First-principles data

When Ni0.75Pd0.25 (alloy, Fm-3m) is measured, the saturation moment per atom is 0.59 μB. PBEsol predicts that L12 Ni3Pd has a magnetic moment of 0.61 Bohr magnetons per atom.
PBE gives MnNiP2S6 (C2) (+2.4% (001) biaxial strain) a magnetic moment of 0.30 Bohr magnetons per atom.
revTPSS gives Rb2CrF6 (Fm-3m) a magnetic moment of 0.22 Bohr magnetons per atom.
r2SCAN+rVV10 gives CuBr2 (P-3m1) a magnetic moment of 0.33 Bohr magnetons per atom.
PBEsol gives Y2Fe2AlSb (Amm2) a magnetic moment of 0.41 Bohr magnetons per atom.
WC predicts that Fe2Co2Pd3Ni (P2/m) (-1.6% (001) biaxial strain) has a magnetic moment of 1.40 Bohr magnetons per atom.
PBE predicts that V2MnSi (Fm-3m) (remark: doubtful) has a magnetic moment of 0.17 Bohr magnetons per atom.
r2SCAN gives Sr2TiMnO6 (Fm-3m) (+2.4% biaxial strain in the (001) plane) a magnetic moment of 0.30 Bohr magnetons per atom.